DFT results

1. monoclinic Ba$_4$Zn$_2$Ga$_3$ (C2/m, no. 12): r2SCAN formation energy -0.32 eV atom⁻¹
2. orthorhombic SmDyS$_2$I$_2$ (Pmm2, no. 25): r²SCAN+rVV10 formation energy -2.06 eV atom⁻¹
3. monoclinic K$_3$LaAc$_2$S$_6$ (C2/m, no. 12): r²SCAN+rVV10 formation energy -2.19 eV atom⁻¹
4. monoclinic Ba$_2$Ti$_6$O$_{11}$N$_2$ (Cm, no. 8): r2SCAN formation energy -3.10 eV atom⁻¹
5. orthorhombic Zn$_4$As$_2$Se (Cmcm, no. 63): r2SCAN formation energy -0.30 eV atom⁻¹
6. monoclinic CsAgHg$_2$Cl$_6$ (C2/c, no. 15): r²SCAN+rVV10 formation energy -1.10 eV atom⁻¹
7. orthorhombic CsMgPuSe$_3$ (Cmcm, no. 63): r²SCAN+rVV10 formation energy -1.70 eV atom⁻¹
8. tetragonal CoPt$_{12}$Sn$_3$ (P4/mmm, no. 123): r2SCAN formation energy -0.32 eV atom⁻¹
9. monoclinic Li$_5$NiMn$_2$O$_8$ (C2/m, no. 12): r²SCAN+U formation energy -1.99 eV atom⁻¹
10. Sr2Mn(BO3)2 (C2/m): r²SCAN+U formation energy -2.93 eV atom⁻¹
11. tetragonal RbTlAg$_2$Cl$_5$ (P4/mmm, no. 123): r²SCAN+rVV10 formation energy -1.15 eV atom⁻¹
12. monoclinic Sr8AuN2 (C2/m, #12): r²SCAN+rVV10 formation energy -0.42 eV atom⁻¹
13. monoclinic C$_2$H$_4$O$_2$N$_2$ (P2$_1$/c, no. 14): r²SCAN+rVV10 formation energy -0.46 eV atom⁻¹; vs experiment: formation enthalpy -331 kJ/mol, or -0.3431 eV/atom (from enthalpy of combustion)
14. AuBe5-type GdCu$_5$: r2SCAN formation energy -0.14 eV atom⁻¹
15. orthorhombic RbCuCl$_3$ (Pbcn, no. 60): r²SCAN+U+rVV10 formation energy -1.38 eV atom⁻¹
16. rhombohedral K$_3$CeU$_3$Te$_8$ (R$\bar{3}$m, no. 166): r²SCAN+rVV10 formation energy -1.29 eV atom⁻¹
17. tetragonal Zr$_3$Pt$_{12}$Ga (P4/mmm, no. 123): r2SCAN formation energy -0.96 eV atom⁻¹
18. cubic Mg$_3$Au$_4$Sn (Im$\bar{3}$m, no. 229): r2SCAN formation energy -0.42 eV atom⁻¹
19. tetragonal Ba$_3$GeS$_5$ (I4/mcm, no. 140): r²SCAN+rVV10 formation energy -1.89 eV atom⁻¹
20. rhombohedral CsAg$_2$F$_6$ (R$\bar{3}$, no. 148): r2SCAN formation energy -1.72 eV atom⁻¹
21. cubic NdCu6O8Cl (Fm-3m, #225): r2SCAN formation energy -1.21 eV atom⁻¹
22. triclinic C$_{13}$H$_{10}$ClNO (P$\bar{1}$, no. 2): r²SCAN+rVV10 formation energy -0.11 eV atom⁻¹
23. trigonal KCeMo$_2$O$_8$ (P$\bar{3}$m1, no. 164): r²SCAN+U formation energy -2.48 eV atom⁻¹
24. KCN5O3 (P2/c): r2SCAN formation energy -0.17 eV atom⁻¹
25. tetragonal Mn$_2$FeGe$_5$ (P$\bar{4}$n2, no. 118): r2SCAN formation energy 0.07 eV atom⁻¹
26. tetragonal Sc$_2$MnPd$_9$ (P4/mmm, no. 123): r2SCAN formation energy -0.69 eV atom⁻¹
27. Rb5SiO4(OH) (C2/m): r2SCAN formation energy -1.97 eV atom⁻¹
28. monoclinic Cs$_2$Mo$_2$O$_7$ (C2/m, no. 12): r²SCAN+rVV10 formation energy -2.21 eV atom⁻¹; vs experiment: Cs2Mo2O7 (phase not stated): formation enthalpy -550.3 kcal/mol (298.15 K, solution calorimetry)
29. monoclinic Li$_2$Ca$_2$IrO$_6$ (C2/m, no. 12): r2SCAN formation energy -2.05 eV atom⁻¹
30. rhombohedral K$_4$ZnCl$_6$ (R$\bar{3}$c, no. 167): r²SCAN+rVV10 formation energy -2.07 eV atom⁻¹
31. rhombohedral CaCu$_9$Ag$_2$ (R$\bar{3}$m, no. 166): r2SCAN formation energy -0.04 eV atom⁻¹
32. Ca2Rh5InAs2 (P4/mbm): r2SCAN formation energy -0.71 eV atom⁻¹